Ca2FeMoBi4 (P-4m2), at 4.5 GPa by GGA-PBEsol -> magnetization M 0.31 Bohr magnetons per atom
KLaZr2O6 (Pmm2, no. 25) by GGA-PBE -> volume 14.5 Å3/atom
Re3B (Cmcm, no. 63) by GGA-PBEsol -> a-axis lattice constant 2.882 Å, lattice parameter b 9.338 Å, lattice constant c 7.278 Å, mass per unit volume 19.31 g/cm^3, average nearest-neighbor distance ⟨d_NN⟩ 2.223 Å, shortest center-to-vertex distance in the B coordination polyhedron 2.209 Å; vs experiment: a = 2.89, b = 9.313, c = 7.258 Å (diffraction, on the paper's own axes), density 19.4 g/cm³
Mg3H4O5 (P-3m1, no. 164), -1% uniaxial strain along [1-100] by r²SCAN+D3(BJ) -> volume 8.0 Å3/atom
TaW2N3 (I4/mmm, no. 139) by GGA-PBEsol -> E_f -0.46 eV/atom
Y2ScInN4 (P2/m, no. 10) by GGA-PBEsol -> E_f -1.39 eV/atom
In3Al3N5P (P3m1), +2.4% biaxial strain in the (0001) plane, other dimensions held by PET-OMAD-S (machine-learned potential) -> energy difference ΔE with respect to the unstrained lattice 12.70 meV/atom, mean in-plane stress σ_∥ (positive = tensile) 5.831 GPa
NbOs2Al (Fm-3m, no. 225) by GGA-PBEsol -> mass per unit volume 14.19 g/cm^3, average nearest-neighbor distance ⟨d_NN⟩ 2.669 Å, a-axis lattice constant 6.164 Å, Nb-site bond length averaged over the 8 nearest neighbours 2.669 Å
TaSi5Ge6 (P-4m2, no. 115), at 6 GPa by PET-OMat-S (machine-learned potential) -> volume 21.0 Å3/atom
PbCaZr2O6 (P4/mmm, no. 123) by GGA-PBEsol -> volume 14.0 Å3/atom
Hg3SeTe2 (P3m1, no. 156) by DFT-LDA -> volume 32.0 Å3/atom
KNbO3 (Pm-3m) by BLYP (remark: doubtful) -> electron effective mass m* 0.40 m_e
Sn3MgO4, freestanding sheet, +1.5% biaxial strain in its plane by PBE+D3(BJ) -> energy difference ΔE with respect to the unstrained lattice 3.746 meV/atom, average in-plane stress σ_2D (+ tensile, − compressive) 1.156 N/m
Cu2CdSnO4 (P-31m, no. 162) by MACE-MPA-0 (machine-learned potential) -> E_f -1.14 eV/atom
Li6O2ClBr (P4/mmm, no. 123), +3.6% uniaxial strain along [001], other dimensions held by GGA-PBE -> lowest optical phonon frequency at Γ (imaginary shown as negative) 99.63 1/cm, average high-frequency dielectric constant 3.352, directionally averaged long-wavelength refractive index 1.831, optical anisotropy Δn (n_e − n_o) 0.008
GeSi2 (P-3m1) by DFT-LDA -> calculated E_gap 0.50 eV
Sc2ZnSn (P4/mmm, no. 123) by GGA-PBEsol -> E_f -0.50 eV/atom
ZrPtS2Se2, freestanding sheet by GGA-PBE -> electron effective mass m* 0.42 m_e
WS2, freestanding sheet, on the lattice of WSe2 by GGA-PBE (remark: without LO-TO splitting) -> highest-frequency Γ mode without LO–TO splitting 404 1/cm
Pb2GeSn (R3m, no. 160) by GGA-PBEsol -> volume 34.4 Å3/atom
HfTiWSi6 (P2, no. 3) by GGA-PBEsol -> density of states within about 0.2 eV of the Fermi energy 0.248 states/eV per atom
Cd3Al2SnO8 (Cm, no. 8) by GGA-PBEsol -> E_f -1.86 eV/atom
B2 CoGa (Pm-3m, no. 221), +2% biaxial strain in the (110) plane by SevenNet-0 (machine-learned potential) -> volume 12.2 Å3/atom; vs experiment: unstrained CoGa (Pm-3m): volume 11.98 Å³/atom (diffraction)
MnPTe3, sheet, -3% biaxial strain in its plane by SevenNet-0 (machine-learned potential) -> energy difference ΔE with respect to the unstrained lattice 7.834 meV/atom, average in-plane stress σ_2D (+ tensile, − compressive) -1.105 N/m
Sn2WCrS8, freestanding sheet, +1.5% biaxial strain in its plane by optB86b-vdW (remark: doubtful: the average over energy may be far from the value at the Fermi level itself, and can even change the other way) -> density of states within about 0.2 eV of the Fermi energy 0.396 states/eV per atom
AlInN2 (P4/mmm, no. 123), on the lattice of ScInN2 by GGA-PBE -> electron effective mass m* 0.08 m_e
Zr2Si3C2Ge3 (R3m, no. 160) by r2SCAN meta-GGA -> density of states within about 0.2 eV of the Fermi energy 0.533 states/eV per atom
Ge3SnS2Te2 (P4/mmm, no. 123) by DFT-LDA -> calculated E_gap 0.00 eV
GeSi3O8 (C2/m, no. 12), +3% biaxial strain in the (100) plane by GGA-PBE -> a-axis lattice constant 8.357 Å, lattice parameter b 5.665 Å, lattice constant c 4.428 Å, mass per unit volume 4.513 g/cm^3, average nearest-neighbor distance ⟨d_NN⟩ 1.820 Å, shortest center-to-vertex distance in the Si coordination polyhedron 1.800 Å
PtSb (Fm-3m, no. 225) by GGA-PBEsol -> calculated E_gap 0.00 eV; vs experiment: PtSb (B8_1, P63/mmc): band gap 0 eV (a metal, no gap)
L12 Fe3Pt, +2% biaxial strain in the (001) plane by EAM (force field) -> lowest optical phonon frequency at Γ (imaginary shown as negative) 134.2 1/cm
rock salt NaF (Fm-3m, no. 225) by GGA-PBE -> low-frequency dielectric constant 5.4; vs experiment: static permittivity 5.08 (298 K)